compound & symmetry & method & result & expt. \\
\hline
C12H12AgNO3S & P21 & r2SCAN+rVV10 & electrons per atom (filled shells, N 2p) 3.6; band centre from the valence band top (filled shells, N 2p) -5.07 eV; electrons per atom (filled shells, H 1s) 0.7; band centre from the valence band top (filled shells, H 1s) -6.05 eV; electrons per atom (filled shells, S 3p) 1.4; band centre from the valence band top (filled shells, S 3p) -7.06 eV & - \\
gadolinium oxycarbodiimide (Gd2O2(CN2)) & P-3m1 & r²SCAN & hole mass (in the ab plane) 3.0 m_e; hole mass (along c) 3.5 m_e & - \\
Fe2Pt8In & C2/m & r²SCAN & mean Bader basin volume (Fe) 9.6 Å³; mean Bader basin volume (Pt) 16.9 Å³; mean Bader basin volume (In) 13.1 Å³ & - \\
manganese(II) chromate (MnCrO4) & P2/c & r2SCAN+U & mean Bader charge (Mn) 2.05 e; mean Bader charge (Cr) 2.09 e; mean Bader charge (O) -1.04 e & - \\
Au5InGe & P4/mmm & r²SCAN & unscreened plasma energy of free electrons 7.56 eV; least unscreened plasma energy over polarisations 6.82 eV; plasmonic quality −ε1/ε2 at 633 nm 1.0; sunlight absorbed by an opaque piece 25 %; daylight through a 10 nm film 27 %; width of hyperbolic range 0.00 eV & - \\
Cs2TeS4 & C2/m & r2SCAN+rVV10 & electron mass (at 8° from c) 0.42 m_e; electron mass (at 8° from the normal to the bc plane) 0.84 m_e; electron mass (along b) 1.3 m_e & - \\
potassium lutetium sulfide (KLuS2) & R-3m & r2SCAN with spin–orbit coupling & r2SCAN gap with the coupling 2.65 eV & optical gap = 4.03 eV (at room temperature, by photoluminescence excitation, on Eu-doped single-crystalline platelets) \\
InTaVO6 & C2/c & r2SCAN+U & elastic constant (C11) 363 GPa; elastic constant (C12) 154 GPa; elastic constant (C13) 122 GPa; elastic constant (C22) 322 GPa; elastic constant (C23) 118 GPa; elastic constant (C33) 217 GPa & - \\
Eu2Au2Sn5 & P21/m & r²SCAN & electrons per atom (filled shells, Sn 5s) 1.5; band centre from the Fermi level (filled shells, Sn 5s) -7.17 eV; electrons per atom (filled shells, Sn 5p) 2.6; band centre from the Fermi level (filled shells, Sn 5p) -3.01 eV & - \\
Sr3PaV2O9 & P1 & r2SCAN+U & net magnetic moment 0.2 μB/atom & - \\
Ca3Rh2H12 & P-3m1 & HSE & calculated band gap 3.9 eV & - \\
Tl2AgTaS4 & P21/c & r2SCAN+rVV10 shifted to the HSE06 gap & onset of direct absorption at 1 per μm 2.82 eV; calculated onset above band gap 0.02 eV; onset of direct absorption at 10 per μm 3.17 eV; direct absorption at 589 nm 0.00 per μm; efficiency of an ideal solar cell 0.5 μm thick by direct absorption 6.6 % & - \\
Ti4W2Si3C3 & C2/c & r²SCAN & mean interband ε2 from 800 to 2500 nm 35 & - \\
Li4MnSi2O7 & Cc & r2SCAN+U & calculated band gap 4.0 eV & - \\
NaAlSeS & I212121 & r²SCAN & quadrupole coupling size (S) 11.5 MHz; highest NQR line (S) 6.44 MHz & - \\
CoRuSe2 & P-4m2 & r2SCAN+rVV10 & volume 19 Å³/atom & - \\